DFT results

Formula; Space group; Case; Method; Remark; Result; lab value
KMgF3; Pm-3m; on the lattice of KMnF3; GGA-PBE; -; "longitudinal wave velocity of the polycrystalline aggregate 5.285 km s⁻¹; polycrystalline shear wave velocity 3.299 km s⁻¹; Debye temperature ΘD from the average sound velocity 437.0 K"; unstrained KMgF3 (perovskite, Pm-3m): longitudinal speed of sound = 6.683 km/s (single crystal, 298 K, Hill average of single-crystal constants, ultrasonic pulse), transverse speed of sound = 3.938 km/s (single crystal, 298 K, Hill average of single-crystal constants, ultrasonic pulse), Debye temperature = 556.5 K (single crystal, 293 K, from elastic constants, from Hill average velocities, ultrasonic pulse)
Pb3Ge2Te5; R-3m; +2% biaxial strain in the (10-10) plane, other dimensions held; GGA-PBEsol; -; conduction-band effective mass 0.11 m_0; -
Sn4SeS3; No. 6; -; rev-vdW-DF2; -; "mass per unit volume 5.338 g/cm³; mean distance to the closest neighbouring atom 2.674 Å; unit cell dimension a 4.380 Å; b 4.063 Å; unit-cell parameter c 11.36 Å; lattice angle β of the conventional cell 90.06 deg"; -
ZnSnO3; No. 155; -3.6% (0001) biaxial strain, out-of-plane dimension fixed; GGA-PBE; -; calculated band gap 1.30 eV; unstrained ZnSnO3 (R-3): band gap = 3.7 eV (powder, optical absorption)
GaAlN2; R3m; +3% biaxial strain in the (0001) plane; r²SCAN; -; lowest Γ-point phonon frequency excluding acoustic modes (imaginary reported as negative) 189.1 1/cm; -
TiSiO4; No. 65; +2.4% strain applied along the [100] axis; GGA-PBE; -; calculated smallest direct gap 1.123 eV; -
SnPtS4; -; sheet; HSEsol; -; calculated smallest direct gap 2.659 eV; -
Ni2AuInSb; No. 156; -; MACE-MPA-0 (machine-learned potential); without LO-TO splitting; highest phonon wavenumber at q = 0 (without LO–TO splitting) 201 1/cm; -